Calculated properties

monoclinic AgAuTe$_4$ (space group P2/c) by r2SCAN meta-GGA (remark: without LO-TO splitting) -> highest Γ-point phonon frequency 170 cm⁻¹ [experiment: highest zone-centre phonon = 158 cm⁻¹ (300 K, polarized Raman)]
trigonal Ga$_8$As$_7$P (space group P3m1), (0001) plane strained biaxially by -2.4%, remaining dimensions unchanged by DFT (PBEsol) (remark: without LO-TO splitting) -> highest Γ-point phonon frequency 374 cm⁻¹
trigonal Hg$_2$SSe (space group P3m1), ε_[0001] = -1%, uniaxial by Stillinger-Weber (force field) (remark: without LO-TO splitting) -> highest Γ-point phonon frequency 340 cm⁻¹
orthorhombic MoNb (space group Cmmm) by DFT (PBEsol) (remark: without LO-TO splitting) -> highest Γ-point phonon frequency 249 cm⁻¹